First-principles data

1. Sr4Zn8SnGeSi6 in I-42m: r²SCAN atomic volume 19.9 Å³/atom
2. Nb4Si3 in I4/mmm: r²SCAN atomic volume 16.0 Å³/atom
3. Rb2MgCrH6 in P-3m1: SevenNet-l3i5 (machine-learned potential) atomic volume 16.8 Å³/atom
4. PtAg3 in R-3m: r²SCAN atomic volume 16.5 Å³/atom
5. Sc3Pd2Ag in P4/mmm: r²SCAN atomic volume 18.6 Å³/atom
6. Pb4At7I in Cm: r2SCAN+rVV10 atomic volume 44.3 Å³/atom
7. Hg4N2ICl in P63/mmc: r²SCAN atomic volume 27.4 Å³/atom
8. Y5CuGa4 in P4/mmm: PET-MAD-S 1.6 (machine-learned potential) atomic volume 22.3 Å³/atom
9. Sr4O2TeSe in Amm2: SevenNet-l3i5 (machine-learned potential) atomic volume 27.5 Å³/atom
10. Ga2SbS4 in I4/m: MACE-MPA-0 (machine-learned potential) atomic volume 25.5 Å³/atom
11. Ti9Zn3C2N in P-3m1: r2SCAN+D3(BJ) atomic volume 13.8 Å³/atom
12. ZrSi2-type HfGe2: PBEsol atomic volume 17.4 Å³/atom [experiment: volume 18.03 Å³/atom (diffraction)]